formula  symmetry  system  theory  result  experimental value
tetragonal CaY₂Cu  P4/mmm, tetragonal  Cu-site Zn (Zn_Cu), substituted fraction x = 1/8  r2SCAN meta-GGA  a-axis length 3.552 Å; cell length c 9.298 Å; doped-site bond distance d_avg, averaged over the 8 nearest neighbours 3.034 Å; lattice volume change on a per-atom basis 0.461 %  -
triclinic ZrPdZn₁₁  P1̄, triclinic  -  r2SCAN meta-GGA  N(E) within ~0.4 eV of E_F 0.288 states/eV per atom  -
orthorhombic NiSi  Pnma, orthorhombic  (001) slab, 13.8 Å thick layer  HSEsol  electron work function 4.56 eV  NiSi (Pnma): work function = 4.82 eV
In2O3  R-3  -  DFT (PBEsol)  mean atomic volume 13.5 Å3/atom  In2O3 (R-3c): volume = 12.61 Å³/atom (diffraction)
LaH₂Cl  -  neutral H vacancy (V_H) (6-fold site) in a sheet, calculated in a cell of 72 atoms  r2SCAN meta-GGA  total magnetization of the cell 1 Bohr magnetons; highest spin magnetic moment among all atomic sites 0.064 Bohr magnetons  -
monoclinic VMoO₅  Cm, monoclinic  -  r2SCAN meta-GGA  smallest interatomic separation 1.636 Å  -
orthorhombic La₃Al₂Sn₂  Immm, orthorhombic  (100) slab, 6.6 Å thick layer  HSEsol  computed E_g 0.00 eV  -
rhombohedral Sc₄HfAl₂  R3̄m, rhombohedral  (112̄0) slab, 9.6 Å thick layer  r2SCAN meta-GGA  average nearest-neighbor distance 2.876 Å; vertical distance between the film's topmost and bottommost nuclei 7.597 Å; smallest interatomic separation 2.782 Å  -